Within DFT (PBEsol), Ti$_2$MgP$_2$O$_{10}$ in P2$_1$/c is found to have a calculated band-gap energy of 3.24 eV. When it is measured, the band gap is 3.37 eV (powder, diffuse reflectance).